{"compound": "Ti₂Zr₈Sb₇", "space_group": "#58", "method": "DFT-r2SCAN", "volume [A^3/atom]": 21.7}
{"compound": "Cu₄Se₃S", "space_group": "#215", "method": "DFT-r2SCAN", "crystallographic density Dx [g/cm^3]": 5.60, "energy relative to competing phases [meV per atom]": 14, "cohesive energy (E_coh) [eV/atom]": 3.48, "density of states at the Fermi level [per eV per atom]": 0.80}
{"compound": "Cu₃KS₂", "space_group": "#12", "method": "DFT-r2SCAN", "energy relative to competing phases [meV per atom]": 13}
{"compound": "PdK₃C₂F", "space_group": "#123", "method": "DFT-HSE06", "calculated minimum direct band gap [eV]": 1.89}
{"compound": "CdSb₂O₆", "space_group": "#162", "system": "temperature: 300, carriers: electrons, doping: 19", "method": "DFT-r2SCAN", "deformation potential Ξ of the conduction band [eV]": 7.0, "ε_inf specified in the AMSET settings": 3.8, "AMSET input static dielectric constant ε0": 10.1, "effective polar optical phonon energy ħω_po [meV]": 47, "P-wave modulus M as provided to AMSET [GPa]": 201}
{"compound": "V₂BiYO₈", "space_group": "#82", "method": "DFT-r2SCAN", "magnetic moment per atom [μ_B/atom]": 0.00}
{"compound": "Sr2NbO3N", "space_group": "Cmc21", "method": "DFT-r2SCAN", "magnetic moment per atom [μ_B/atom]": 0.00}
{"compound": "CuZr₂", "space_group": "#140", "method": "r2SCAN+rVV10", "E_form [eV/atom]": -0.11, "experiment": "CuZr2 (I4/mmm): formation enthalpy = -33 kJ/mol (by calorimetry)"}
{"compound": "Ca₂Na₂NCl₃", "space_group": "#166", "method": "evGW0", "calculated band gap [eV]": 4.10}
{"compound": "K₃Na₃NO₂Br₅", "space_group": "#8", "method": "DFT-r2SCAN", "calculated band gap [eV]": 3.21}
{"compound": "Zn₄Cu₃Pd", "space_group": "#229", "method": "DFT-r2SCAN", "E_form [eV/atom]": -0.21}
{"compound": "AlPtSr", "space_group": "#129", "method": "isotropic Eliashberg theory in r2SCAN", "isotropic Eliashberg Tc (r2SCAN) [K]": 0.3}
{"compound": "AcOBr", "space_group": "#129", "method": "DFT-r2SCAN", "crystallographic density Dx [g/cm^3]": 7.61, "energy relative to competing phases [meV per atom]": -189, "cohesive energy (E_coh) [eV/atom]": 5.87, "experiment": "density = 7.9 g/cm³ (tetragonal, 298 K)"}
{"compound": "NaBi(CO3)2", "space_group": "R-3", "method": "DFT-r2SCAN", "volume [A^3/atom]": 12.4}
{"compound": "Ag₂Ra", "space_group": "#141", "method": "anisotropic Eliashberg theory in PBEsol", "superconducting transition temperature from anisotropic Eliashberg theory [K]": 0.0}
{"compound": "TaOI₃", "space_group": "#12", "method": "r2SCAN+rVV10", "static relative permittivity": 24.5}
{"compound": "TlIn(BO3)2", "space_group": "R-3", "method": "DFT-r2SCAN", "electron density-of-states effective mass [mₑ]": 0.49, "smallest principal value of the conduction-band effective mass tensor [mₑ]": 0.40, "electron effective mass in the heaviest direction [mₑ]": 0.80, "energy separation to the next conduction band at the CBM [eV]": 4.04, "hole density-of-states effective mass [mₑ]": 5.20, "minimum eigenvalue of the hole effective-mass tensor [mₑ]": 1.32}
{"compound": "Th2ReN3", "space_group": "Immm", "method": "HSE06, intrinsic part, bands filled at 300 K", "spin Hall conductivity (HSE06) [ħ/e S/cm]": 22, "σSH (HSE06, spin ∥ spin current) [ħ/e S/cm]": 83}
{"compound": "PtBa₂", "space_group": "#166", "method": "DFT-r2SCAN", "E_form [eV/atom]": -0.72}
{"compound": "NbS₃", "space_group": "#62", "method": "r2SCAN+rVV10", "calculated Kane parameter Ep for the transition across the lowest direct bandgap [eV]": 0.17}
{"compound": "NbSiAs", "space_group": "#129", "method": "rev-vdW-DF2", "crystallographic density Dx [g/cm^3]": 6.68, "energy relative to competing phases [meV per atom]": -63, "density of states at the Fermi level [per eV per atom]": 0.20}
{"compound": "ThSb₂", "space_group": "#129", "method": "DFT-r2SCAN", "E_form [eV/atom]": -0.93}
{"compound": "AgLi₂Ge", "space_group": "#225", "method": "DFT-PBE", "volume [A^3/atom]": 15.3, "experiment": "AgLi2Ge (R-3m): volume = 15.20 Å³/atom (150 K, diffraction)"}
{"compound": "MgAgSb", "space_group": "F-43m", "method": "DFT-r2SCAN", "E_form [eV/atom]": -0.27}